Calculations on lithium borocarbide (P6_3/mmc) with r2SCAN meta-GGA yield a bulk modulus of 159 GPa.
With rev-vdW-DF2, we obtain for mitrofanovite Pt3Te4 a volume of 23.9 Å³ per atom. As measured, it has a volume of 23.21 Å³/atom (diffraction).
With r2SCAN meta-GGA, we obtain for Mg2SiO4 (P-3m1) a magnetic moment of 0.00 μB per atom.
With AFQMC on cohesion (with the RPA's size correction), we obtain for Sr2OCN2 (R-3m) an AFQMC atomization energy per atom of 5.468 eV atom⁻¹ and a proportion of the cohesion energy arising from correlation effects of 37 %.
With r2SCAN+rVV10, we obtain for C2N2S3 (Pnma) a crystal density of 1.90 g cm⁻³ and a cohesion energy of 4.44 eV atom⁻¹.
Calculations on SbSiTe3 (R-3) with a fit to the RPA's screening (on r2SCAN's bands) yield a screening parameter μ of 1.15 Å⁻¹.
Calculations on Al3FeMn2 (P4/mmm) with r2SCAN meta-GGA yield a rigidity modulus of 79 GPa and a Young's modulus E of 195 GPa.
With HSE06 hybrid DFT, we obtain for yttrium disilicate (Fd-3m) a ΔEf of -3.21 eV atom⁻¹.